DFT results

B3LYP predicts that Cs3F2Cl (space group P-3m1) has a theoretical band gap of 6.55 eV.
N12-SX gives PbBaF4 (space group P4/mmm) a theoretical band gap of 5.48 eV.
HSE06 hybrid DFT predicts that InGaS2 (space group R3m) has a theoretical band gap of 1.23 eV.
B3PW91 gives Ag4SrBa3Se6 (space group Cm) (-1.5% biaxial strain in the (100) plane) a theoretical band gap of 2.31 eV.
HSE06 hybrid DFT gives Al3InSb4 (space group P-43m) a theoretical band gap of 1.54 eV.
In experiments on WSe2 (P63/mmc), the band gap is 1.25 eV (an indirect gap, at an unstated temperature). HSE06+D3 predicts that 2H-WSe2 (space group P6_3/mmc) has a theoretical band gap of 1.52 eV.
HSE06 hybrid DFT gives ZrHf3O8 (space group P2/m) a theoretical band gap of 5.42 eV.
HSE06 hybrid DFT predicts that Pb3Zn2SeSTe3 (space group Cm) has a theoretical band gap of 1.25 eV.
PBEsol+DMFT gives Sc3Pd2Mg (space group P4/mmm) a theoretical band gap of 0.00 eV.
rev-vdW-DF2 gives MoSTe (space group R3m) (-1% biaxial strain in the (0001) plane) a theoretical band gap of 0.42 eV.
QSGW predicts that Li4K2PSb (space group Pmm2) has a theoretical band gap of 2.13 eV.
HSE06 hybrid DFT predicts that InKO2 (space group P6_3/mmc) has a theoretical band gap of 3.72 eV.
PBEsol0 predicts that ZnCd2S2Se (space group P1) has a theoretical band gap of 1.94 eV.
PBEsol+D3 predicts that Zn2OCl2 (space group P-3m1) has a theoretical band gap of 1.88 eV.
TASK predicts that VTi2Si3 (space group Amm2) (+1.6% biaxial strain in the (100) plane, other dimensions held) has a theoretical band gap of 0.00 eV.
PBEsol+D3(BJ) predicts that MgNaAs (space group R-3m) has a theoretical band gap of 1.02 eV.
r2SCAN+SOC predicts that GaIn2Te2Se (space group P-3m1) (+3% biaxial strain in the (11-20) plane, other dimensions held) has a theoretical band gap of 0.00 eV.
HISS+SOC predicts that AlAu2Ca (space group P6_3/mmc) has a theoretical band gap of 0.00 eV.
LDA+U predicts that ErCsS2 (space group R-3m) (-1.2% biaxial strain in the (0001) plane) has a theoretical band gap of 1.43 eV.
DD-r2SCANH predicts that Li2TeO3 (space group P321) has a theoretical band gap of 5.23 eV.
HSE06 hybrid DFT gives Ca2OTe (space group P4/nmm) a theoretical band gap of 2.78 eV.
RS-DDH predicts that CaBiAsO6 (space group P312) (+1% biaxial strain in the (11-20) plane) has a theoretical band gap of 3.97 eV.
MS0 gives Ga4Se3S5 (space group P1) a theoretical band gap of 1.46 eV.
MS1 gives MnSr2O3 (space group Immm) (+1% uniaxial strain along [010]) a theoretical band gap of 0.00 eV.
r2SCAN meta-GGA predicts that K4SeS3 (space group P3m1) has a theoretical band gap of 1.71 eV.
HSE06 hybrid DFT gives Sr2H3F (space group Pn-3m) a theoretical band gap of 3.04 eV.
HSE12 gives Zn5Ga (space group P-3m1) a theoretical band gap of 0.00 eV.
Experiment gives unstrained Si3N4 (cubic spinel, Fd-3m) a band gap of 4.8 eV (powder, soft X-ray absorption and emission spectroscopy). DFT (PBEsol) gives spinel Si3N4 (+1.5% uniaxial strain along [111]) a theoretical band gap of 3.11 eV.
DFT-LDA gives CuIrMo3Ti3 (space group R3) a theoretical band gap of 0.00 eV.
WC predicts that Ba2LaPt3Sn3 (space group R32) has a theoretical band gap of 0.00 eV.
HSE06 hybrid DFT gives TiTlAuAg2S4 (space group P-42m) a theoretical band gap of 2.14 eV.
HSE06 hybrid DFT predicts that TiWN (space group Imma) has a theoretical band gap of 0.00 eV.